r2SCAN0 predicts that calcite-type cobalt(II) carbonate has an isotropic modulus of rigidity of 66.1 GPa, an isotropic Young's modulus of 171 GPa, an aggregate Poisson's ratio of 0.297, a C11 of 284 GPa, a C12 of 117 GPa and a C13 of 87.2 GPa.

BEEF-vdW predicts that shandite Co₃Sn₂S₂ has a ΔHf of -0.3 eV atom⁻¹.

DFT (r2SCAN) predicts that rock-salt SrTe (Fm-3m) has a bulk elastic modulus of 35 GPa. In the lab, SrTe (Fm-3m) shows a bulk modulus of 40 GPa (powder, high-pressure X-ray diffraction).

revPBE gives orthorhombic iridium sesquisulfide (Pbcn) a computed direct band gap of 0.78 eV.

vdW-DF-cx predicts that Y3Ga5O12 (Ia-3d) has a longitudinal sound speed cl of 6.96 km/s, a transverse acoustic velocity of 3.81 km/s and a Debye temperature θD of 559 K. In experiments on it, the Debye temperature is 584.5 K (garnet).

DFT (PBEsol) predicts that fcc calcium has an isotropic modulus of rigidity of 7.79 GPa, an isotropic Young's modulus of 20.3 GPa, an aggregate Poisson's ratio of 0.306, a C11 of 22.8 GPa, a C12 of 14.9 GPa and a C13 of 14.9 GPa. When it is measured, the shear modulus is 7.35 GPa, the Young's modulus is 20.7 GPa (FCC, 298 K), the Poisson's ratio is 0.31 (348 K), the C11 is 22.8 GPa (single crystal) and the C12 is 16 GPa (single crystal).

PBE+D3 gives cubic trichromium silicide (Pm-3n) a magnetic moment per atom of 0.0 μB/atom.

hybrid DFT (HSE06) predicts that CsCuS6 (P-1) (on the r2SCAN+rVV10 structure) has a computed direct band gap of 2.03 eV. Experimentally, it has a band gap of 2.2 eV.

DFT (PBE) predicts that hexagonal calcium zinc oxysulfide (P6₃mc) has a volume of 18 Å³ per atom.

r2SCAN, corrected for spin-orbit coupling predicts that β-uranyl oxide (P2₁) has a ΔHf of -3.2 eV atom⁻¹. In experiments on it, the formation enthalpy is -1220 kJ/mol (β).

DFT (PBE) predicts that D023 zirconium trialuminide (I4/mmm) has a cell length c of 17.328 angstrom. Experiment gives it a = 4.01, c = 17.3 Å (D0_23).

vdW-DF3-opt2 predicts that zincblende zinc(II) sulfide has a C33 of 101 GPa, a C44 of 46.8 GPa and a C66 of 46.8 GPa. In experiments on it, the C44 is 46.2 GPa (cubic ZnS structure).

HISS predicts that monoclinic titanium trisulfide (P2₁/m) (cell and ions relaxed in r2SCAN+rVV10) has a computed direct band gap of 1.49 eV. In experiments on it, the band gap is 1.3 eV.

BLYP gives filled skutterudite CeFe₄P₁₂ (Im-3) a unit cell dimension a of 7.958 angstrom. When it is measured, a = 7.792 Å (filled skutterudite, X-ray diffraction).

optB86b-vdW gives LiNO3 (R-3c) a computed direct band gap of 3.42 eV.

rVV10 predicts that rock-salt LiCl (Fm-3m) has a bulk elastic modulus of 36 GPa. Measurements on it find a bulk modulus of 29.7 GPa (ultrasonic).

vdW-DF3-opt2 gives tetragonal Sm₂Ti₂O₅S₂ (I4/mmm) a ΔHf of -3.1 eV atom⁻¹.

vdW-DF-cx gives cubic Fe₂MnGa (Fm-3m) a volume of 11 Å³ per atom.

RPA gives C15 LaRh₂ (Fd-3m) (r²SCAN-relaxed geometry) a ΔHf of -0.6 eV atom⁻¹.

r2SCAN+D3 predicts that KPb2Cl5 (P21/c) (remark: it relaxed far from the starting structure; without LO-TO splitting) has a highest Γ-point phonon frequency of 220 cm^-1.

MS2 predicts that NiCO3 (R-3c) has a volume of 9 Å³ per atom. In experiments on NiCO3 (R-3c), the volume is 8.98 Å³/atom (diffraction).

r2SCAN+D4 gives rocksalt cesium hydride a volume of 31 Å³ per atom. As measured, it has a volume of 32.40 Å³/atom (diffraction).

LAK gives face-centered cubic aluminum a C33 of 153 GPa, a C44 of 51.1 GPa and a C66 of 51.1 GPa. In experiments on it, the C44 is 28.4 GPa (cubic, single crystal).

B3LYP predicts that Ruddlesden-Popper strontium orthotitanate has a computed bandgap energy of 3.8 eV. In experiments on Sr2TiO4 (I4/mmm), the band gap is 3.5 eV (powder, UV-Vis against BaSO4).

revPBE+D3 gives cubic Ca₃Cr₂Si₃O₁₂ (Ia-3d) a bulk elastic modulus of 149 GPa. In the lab, it shows a bulk modulus of 162 GPa (uvarovite, garnet, single crystal, 298 K, adiabatic).

vdW-DF2 gives tetragonal thorium oxyselenide (P4/nmm) a computed direct band gap of 1.17 eV. Experiment gives it a band gap of 1.65 eV (single crystal, single-crystal optical absorption).

HSE06+D3 gives YIG (YIG) a magnetic moment per atom of 0.2 μB/atom. As measured, Y3Fe5O12 (Ia-3d) has a saturation moment per atom of 0.25 μB (garnet, approximate value).

revPBE predicts that KOs2O6 (Fd-3m) has a unit cell dimension a of 10.239 angstrom. Experimentally, it has a = 10.099 Å (β-pyrochlore).

r2SCAN+rVV10 predicts that beryllonite (sodium beryllium phosphate) has an E_coh of 5.56 eV atom⁻¹.

rVV10 gives pyrochlore ytterbium titanate a volume of 12 Å³ per atom. Experimentally, Yb2Ti2O7 (Fd-3m) has a volume of 11.68 Å³/atom (diffraction).

DFT (r2SCAN) predicts that orthorhombic ferrous orthosilicate (Pnma) has a computed bandgap energy of 0.4 eV.

optB86b-vdW predicts that alpha-manganese arsenide has a magnetic moment per atom of 1.4 μB/atom. In experiments on it, the saturation moment per atom is 1.7 μB (NiAs type).